[r2SCAN meta-GGA] ZrTaNb2N4 (space group P3m1): formation energy per atom = -1.43 eV atom⁻¹
[DFT-LDA] Sc5SbP4 (space group Immm): N(E) within ~0.2 eV of EF = 0.173 states/eV per atom
[GGA-PBEsol] 2H-ZnS, +4.5% shear, axes [1-100] and [0001]: lowest q = 0 optical phonon frequency ν_opt (minus sign if imaginary) = 68.72 1/cm
[GGA-PBEsol] TaNbW2Mo8 (space group P-1, #2): N(E) within ~0.4 eV of EF = 0.515 states/eV per atom
[GGA-PBEsol] ordered Mg0.5Hg0.5Se (space group P3m1, #156) (remark: doubtful: the gap is so narrow that the bands may be crossed or inverted): computed minimum direct band gap = 0.108 eV
[GGA-PBEsol] rock salt GaN (space group Fm-3m, #225), -2% biaxial strain parallel to (111): mean atomic volume = 9.1 Å³/atom [experimental value: unstrained GaN (P63mc): volume = 11.52 Å³/atom (diffraction)]
[BLYP] Zr2WRh (space group P4/mmm, #123): N(E) within ~0.2 eV of EF = 0.743 states/eV per atom, mean magnitude of the group velocity on the Fermi surface = 3.529 10⁵ m/s
[r2SCAN meta-GGA] PbGe2 (space group P-3m1, #164): lowest q = 0 optical phonon frequency ν_opt (minus sign if imaginary) = 28.79 1/cm
[WC] LaNiCu2 (space group R-3m): N(E) within ~0.2 eV of EF = 0.823 states/eV per atom, mean magnitude of the group velocity on the Fermi surface = 2.998 10⁵ m/s
[MACE-MPA-0 (machine-learned potential)] La2PtCu (space group Amm2, #38): mean atomic volume = 25.5 Å³/atom
[r2SCAN+D3(BJ)] double perovskite Sr2ZnMoO6 (space group I4/m, #87): formation energy per atom = -2.63 eV atom⁻¹
[HSE06 hybrid DFT] Pd10ZnAg (space group C2/m, #12): N(E) within ~0.4 eV of EF = 0.840 states/eV per atom
[GGA-PBEsol] Cs8AsPI2 (space group C2/m, #12) (remark: doubtful: it relaxed to a cell whose proportions differ from the given one's by over 8%): mean atomic volume = 54.7 Å³/atom
[GGA-PBEsol] KHf2N3 (space group P-3m1): lowest q = 0 optical phonon frequency ν_opt (minus sign if imaginary) = 70.87 1/cm, mean high-frequency relative permittivity = 7.213, orientationally averaged refractive index in the long-wavelength limit = 2.686, birefringence Δn (ne − no) = -0.639
[PET-OMAD-S (machine-learned potential)] SrCu2O2 (space group I41/amd), +1% biaxial strain in the (001) plane: mean atomic volume = 14.4 Å³/atom
[r2SCAN meta-GGA] Li3Lu2ScS6 (space group P-31m, #162): density ρ = 4.397 g/cc, mean distance to the closest neighbouring atom = 2.642 angstrom, length of lattice vector a = 6.466 angstrom, c lattice constant = 6.341 angstrom, mean distance between the sulfur site and the 6 closest atoms = 2.676 angstrom